First-principles data

Crystal, Symmetry, experiment, Method, Bulk modulus [GPa]
As₇Mn₆Ni₁₆, #225, -, DFT (r2SCAN), 172
MoN₄Sc₃, #2, -, DFT (r2SCAN), 238
FeIr₅, #65, -, DFT (r2SCAN), 326
CuHgITe, #51, -, DFT (r2SCAN), 28
Ge₂Nd₃Rh₂, #57, -, DFT (r2SCAN), 96
Ag₂HgS₃SeSi, #8, -, r2SCAN+rVV10, 52
In₂Rb₄S₅, #2, -, r2SCAN+rVV10, 22
NOs₂Zr₄, #227, -, DFT (r2SCAN), 204
Hg₃La₂Sn₃, #47, -, DFT (r2SCAN), 57
B6P, R-3m, "bulk modulus = 192 GPa (rhombohedral, alpha-boron related, powder, 300 K, synchrotron X-ray diffraction in diamond anvil cell)", DFT (r2SCAN), 207
bismuth tetroxide, #15, -, DFT (r2SCAN), 79
Ag₅AlZn₄, #123, -, DFT (r2SCAN), 109
Sc₂YZn₉, #166, -, DFT (r2SCAN), 92
Hf₆N₅, #12, -, DFT (PBEsol), 250
MgZr3O, Cmcm, -, DFT (r2SCAN), 109
BiCTi₃, #63, -, r2SCAN+rVV10, 126